compound; space group; case; theory; remark; result; observed
NaNdS2; R-3m; -; DFT (PBE); -; maximum local spin moment 3.017 Bohr magnetons; -
MgSnN2; P3m1; -; HSE06 hybrid DFT; -; computed energy gap 0.57 eV; MgSnN2 (alloy, Fm-3m): band gap = 2.3 eV
ordered Cu3Al0.5Ga0.5; Pmm2; at 10 GPa; DFT (PBE); -; cell volume per atom 11.8 Å³/atom; -
LiCdPO4; I-4; +1.6% biaxial strain in the (110) plane, other dimensions held; DFT (PBE); -; "softest optical mode frequency at q = 0 (negative if unstable) 132.6 1/cm; direction-averaged optical dielectric constant 2.754; static refractive index n(0) averaged over directions 1.660"; -
GaInO3; P6_3/mmc; -; DFT (PBEsol); -; CBM effective mass 0.18 m_0; -
paraelectric CsH2PO4; -; -4.5% uniaxial strain along [001]; r2SCAN meta-GGA; "doubtful: two programs disagree under PBEsol; without LO-TO splitting"; highest phonon wavenumber at q = 0 (without LO–TO splitting) 2948 1/cm; unstrained CsH2PO4 (P21): highest zone-centre phonon = 2680 cm⁻¹ (80 K, Raman)
ZrCu2Cd; Fm-3m; -; DFT (PBE); -; E_f -0.18 eV per atom; -
FeCoNi; I4mm; -; DFT (PBEsol); -; "DOS at EF 1.254 states/eV per atom; mean Fermi velocity ⟨vF⟩ 2.442 10⁵ m/s; electron spin polarization in an energy window around EF -72.39 %; maximum local spin moment 2.618 Bohr magnetons"; -